CuC10N2H6Br6 (P-1): calculated and measured properties

Volume: lab: 16.30 Å³/atom (295 K, diffraction) | calculated: r²SCAN+rVV10 15.62 Å³/atom